Compound & Space group & Functional & Remark & Result & lab value \\
\hline
InAlTe3 & Cmc21 & LDA & - & hole effective mass (harmonic mean over directions) 0.391 m0; G$_{Hill}$ 9.00 GPa; VRH Young's modulus 24.53 GPa; ν$_{VRH}$ 0.363 & - \\
TlCaSeCl & R3m & LDA (VWN) & - & conduction-band effective mass 1.20 m0 & - \\
Cu3Au3As2 & Fmmm & r2SCAN+D3(BJ) & - & V/N 25.7 Å³/atom & - \\
ZnAuTi & P6$_3$/mmc & HSE & - & calculated E$_g$ 0.00 eV & - \\
InSb & P4/nmm & r²SCAN & doubtful: it relaxed to a cell whose proportions differ from the given one's by over 8% & calculated E$_g$ 0.00 eV & InSb (zincblende, F-43m): band gap 0.17 eV (300 K) \\
Ga$_4$InP$_5$ & R3m & PET-OMat-S (machine-learned potential) & - & V/N 22.0 Å³/atom & - \\
Sc2InO & R-3m & r²SCAN & - & V/N 16.8 Å³/atom & - \\
Mo$_3$V$_2$Nb & C2/m & WC & - & calculated E$_g$ 0.00 eV & - \\
GaAgSe$_2$ & P3m1 & LDA & - & V/N 24.2 Å³/atom & GaAgSe2 (I-42d): volume 24.42 Å³/atom (diffraction) \\
NbCr3 & Immm & HSE12s & - & V/N 12.9 Å³/atom & - \\
TlSrNaCl$_6$ & P312 & r²SCAN & doubtful & hole effective mass (harmonic mean over directions) 1.899 m0 & - \\
B3NP2 & Imm2 & GGA-PBEsol & - & V/N 9.5 Å³/atom & - \\